| Crystal | Space group | System | Method | Remark | Result | expt. |
|---|---|---|---|---|---|---|
| Nb-Al-Co compound NbAl2Co | I4/mmm | treated as non-magnetic | WC | - | D(E) averaged from about 0.4 eV below to about 0.4 eV above E_F 1.146 states/eV per atom | - |
| WC-type RuB | - | at p = 3 GPa | HSE12s | - | D(E) averaged from about 0.2 eV below to about 0.2 eV above E_F 0.195 states/eV per atom; mean carrier speed at the Fermi energy 9.321 10⁵ m/s | - |
| LiAlC4N4 | P-43m | - | PBEsol | - | static relative permittivity 3 | - |
| rubidium zinc indium chloride (RbZnInCl6) | P312 | in the unit cell of CsZnInCl6 | HSE06 | - | calculated bandgap 5.1 eV | - |
| Sc2AuGa3 | P3m1 | - | PET-MAD-S 1.6 (machine-learned potential) | without LO-TO splitting | highest Γ-point phonon frequency 242 1/cm | - |
| CaYAg2Sn2 | P-3m1 | - | PBEsol | - | incompressibility 56 GPa | - |
| Fe4PtPd | F-43m | +2% uniaxial strain along [001], other dimensions held | BEEF-vdW | - | net spin moment 1.7 μB/atom | - |
| Cs2RbAsF6 | Fm-3m | -2.4% equibiaxial strain in (110) | HSE06 | - | V/N 21 Å3/atom | - |
| Cu-Al compound CuAl6 | C2/m | at p = 15 GPa | HSE06 | - | D(E) averaged from about 0.2 eV below to about 0.2 eV above E_F 0.243 states/eV per atom | - |
| C18H10Cl2O2S2 | P-1 | at 4 GPa | HSE06+D3 | - | calculated lowest direct bandgap 1.880 eV | C18H10Cl2O2S2 (P-1) at ambient pressure: optical gap 2.08 eV (295 K, optical spectroscopy) |
| In3Al2As4Sb | R3m | - | r2SCAN+D3(BJ) | - | calculated lowest direct bandgap 0.494 eV | - |
| BaCa3Mg4Bi4H4 | I4mm | - | PET-OMAD-S (machine-learned potential) | - | incompressibility 36 GPa | - |
| Sr3Ga2Cu2O5Se2 | I4/mmm | - | r2SCAN | - | calculated lowest direct bandgap 0.268 eV | - |
| Hf-Mo-Nb compound HfMoNb | P3m1 | - | HSE06 | - | calculated bandgap 0.0 eV | - |
| Cu3Ga | Pm-3m | - | HSE06 | - | V/N 13 Å3/atom | - |
| hafnium zirconium oxide (HfZrO4) | I41/a | - | PBE0@PBE | - | calculated bandgap 7.0 eV | - |
| AgZrPO5 | C2/c | - | DD-RSH-CAM | - | calculated bandgap 6.2 eV | - |
| Ti3CoPd2Ge3 | Amm2 | - | PBEsol | - | D(E) averaged from about 0.2 eV below to about 0.2 eV above E_F 0.821 states/eV per atom | - |
| titanium tantalum niobium carbide (Ti2Ta2Nb2C3) | C2/m | +0.75% equibiaxial strain in (001) | r2SCAN | - | D(E) averaged from about 0.2 eV below to about 0.2 eV above E_F 0.488 states/eV per atom; ΔE vs. the undeformed cell 1.855 meV/atom; average in-plane normal stress (+ tensile, − compressive) 2.953 GPa | - |
| In2Si2O7 | Fd-3m | +3.6% shear strain between [001] and [110] | HSE06 | - | avg. NN distance r_NN 1.850 Å; minimum first-shell distance around In 2.029 Å; longest In–neighbour distance in the first coordination sphere 2.048 Å | - |
| Ti4Ru2Fe4Ir2Zn3Ga | Fmm2 | at p = 6 GPa | r2SCAN | - | net spin moment 0.3 μB/atom | - |
| hafnium manganese arsenide (Hf6MnAs2) | P-62m | - | r2SCAN | - | heat of formation -0.6 eV atom⁻¹ | - |
| GaBPAs | R3m | +2.4% biaxial strain in the (0001) plane, other dimensions held | BEEF-vdW | - | ΔE vs. the undeformed cell 13.23 meV/atom; average in-plane normal stress (+ tensile, − compressive) 4.843 GPa | - |
| Hf6SnSi | Pm-3 | on the lattice of Hf6WSi | r2SCAN | - | incompressibility 134 GPa | - |
| Sr2FeO3Cl | P4/nmm | - | rev-vdW-DF2 | - | net spin moment 0.6 μB/atom | - |
| Ge5Si10C | P3m1 | - | PET-OMAD-S (machine-learned potential) | - | V/N 20 Å3/atom | - |
| HfSSe | C2/m | - | vdW-DF2 | - | CBM effective mass 0.55 m₀ | - |
| SrCaZn4Al4N8 | P1 | - | PBEsol | - | ρ_calc 4.781 g/cc; avg. NN distance r_NN 1.977 Å; cell parameter a 5.913 Å; lattice constant b 5.992 Å; lattice constant c 6.440 Å; average distance from the Zn site to its 4 nearest neighbors 2.071 Å | - |
| BaPb2P2O8 | R3m | - | SevenNet-l3i5+D3(BJ) (machine-learned potential) | - | frequency of the lowest Γ-point optical mode (negative values denote imaginary frequencies) -80.58 1/cm | - |
| yttrium ruthenium zinc germanide (Y3RuZn3Ge2) | P-62m | - | optB88-vdW | - | heat of formation -0.6 eV atom⁻¹ | - |
| magnesium beryllium zinc oxide (MgBeZn2O4) | I-42m | - | PBEsol | - | incompressibility 153 GPa | - |
| Ti-Al-Co compound Ti2Al3Co3 | R-3m | in the unit cell of Ti2Al3Pt3 | r2SCAN | doubtful: the average over energy may be far from the value at the Fermi level itself, and can even change the other way | D(E) averaged from about 0.4 eV below to about 0.4 eV above E_F 0.809 states/eV per atom | - |